Calculated properties

* barium chloride (space group No. 62), -1.2% (001) biaxial strain: LDA calculated minimum direct band gap 4.655 eV
* AlBN2 (space group No. 59): PBE0@PBE calculated minimum direct band gap 5.694 eV
* cubic perovskite GeTiO3: LDA (VWN) calculated minimum direct band gap 2.112 eV
* rubidium gold sulfide (RbAu3S2) (space group No. 12): optB88-vdW calculated minimum direct band gap 1.306 eV
* zirconium silicate (space group No. 65): HSE06 calculated minimum direct band gap 2.823 eV
* Mo2SSeTe2 (space group P3m1): LAK calculated minimum direct band gap 0.301 eV
* CuBiO2 (space group Immm), -0.75% biaxial strain in the (010) plane: rVV10 calculated minimum direct band gap 0.682 eV
* lanthanum scandate (space group No. 140): r2SCAN+rVV10 calculated minimum direct band gap 3.716 eV [measured: LaScO3 (Pnma): band gap = 6.0 eV (onset of optical conductivity)]
* MgO (space group F-43m): HSE06 calculated minimum direct band gap 5.064 eV [measured: MgO (rock-salt, Fm-3m): band gap = 7.8 eV (approximate)]
* Cd4Zn2SSe5 (space group No. 156), ε_biax = -1.5% in the (0001) plane, all other strains zero: r2SCAN calculated minimum direct band gap 1.175 eV
* barium zirconium titanium oxide (Ba2ZrTiO6) (space group No. 38), ε_biax = +2% in the (100) plane, all other strains zero: HSEsol calculated minimum direct band gap 4.780 eV
* strontium lead tin oxide (Sr2PbSnO6) (space group No. 87): PBEsol calculated minimum direct band gap 0.996 eV
* Ba2SrO3 (space group P-3m1): HSE06@PBE calculated minimum direct band gap 3.981 eV
* trigonal Te (space group P3121), +1% biaxial strain in the (0001) plane: WC calculated minimum direct band gap 0.253 eV [measured: unstrained Te (P3121): band gap = 0.34 eV (298 K)]
* NaICl2 (space group No. 166): PBEsol calculated minimum direct band gap 2.264 eV
* Ga2Al4As3Sb3 (space group Cm), +1.5% biaxial strain in the (100) plane, other dimensions held: PBEsol calculated minimum direct band gap 0.258 eV
* lead titanium tin oxide (PbTi2SnO6) (space group No. 123), P = 3 GPa: PBE+U calculated minimum direct band gap 1.568 eV
* ordered In0.25Ga0.75N (space group No. 156): GW (G0W0 from PBEsol) calculated minimum direct band gap 1.270 eV [measured: In0.25Ga0.75N (alloy, P63mc): band gap = 2.55 eV (film, 105 nm, 295 K, optical transmission)]
* Ba2TiSnO6 (space group Pmm2), +1.5% biaxial strain in the (001) plane, other dimensions held: r2SCANh calculated minimum direct band gap 3.316 eV
* sodium zinc orthosilicate (space group No. 7), +2.4% (001) biaxial strain: HSE06@PBE calculated minimum direct band gap 5.151 eV
* ordered W0.5Mo0.5Te2 (space group No. 164), ε_biax = +1.5% in the (0001) plane, all other strains zero: LDA calculated minimum direct band gap 0.808 eV
* ordered PbS0.5Se0.5 (space group No. 38): optB88-vdW calculated minimum direct band gap 1.044 eV [measured: PbS0.5Se0.5 (alloy, Fm-3m): band gap = 0.33 eV (300 K)]
* ordered Sn0.5Ge0.5Se2 (space group No. 82), ε_biax = +1.5% in the (001) plane, all other strains zero: HSE06@PBE calculated minimum direct band gap 2.231 eV
* lanthanum arsenide (space group No. 216): PBE calculated minimum direct band gap 1.439 eV